Simulation summary

- CGeSi6 in P3m1, P substituting for Ge, 1 in 4: GGA-PBE density of states within about 0.4 eV of the Fermi level 0.134 states/eV per atom
- 6H-ZnS in #186, (10-10) face, 11.1 Å thick layer: HSE06@PBE electron affinity 3.91 eV [experiment: ZnS (zincblende, F-43m): electron affinity = 3.9 eV]
- InAl5N6 in P3m1: HSE computed widest gap near the Fermi level 2.717 eV, computed gap between filled and empty levels 2.717 eV
- Sn₂Si₃Ge₅ in #5: GGA-PBEsol mean distance from Si to its 4 nearest neighbours 2.410 Å
- SiO₂, (0001) film, about 7 Å thick, with selenium in place of the outermost oxygen: PBE0@PBE computed smallest direct gap 4.257 eV
- Ti₃Co₃Ge₂Si in #143, antimony-on-germanium substitution (Sb(Ge)) (next to 3 Co and 6 Ti), 1 of 6 replaced: MACE-MPA-0 (machine-learned potential) substitution energy 0.94 eV
- SnSiO₄ in #3: PBEsol+D3(BJ) (remark: doubtful: it includes the strain energy of another functional's geometry) formation energy -2.13 eV per atom
- N-phase NaNbO₃, (11-20) face, 11.0 Å thick layer: GGA-PBEsol computed smallest direct gap 2.578 eV [experiment: bulk NaNbO3 (Pbcm): smallest direct gap = 4.45 eV (295 K, spectroscopic ellipsometry)]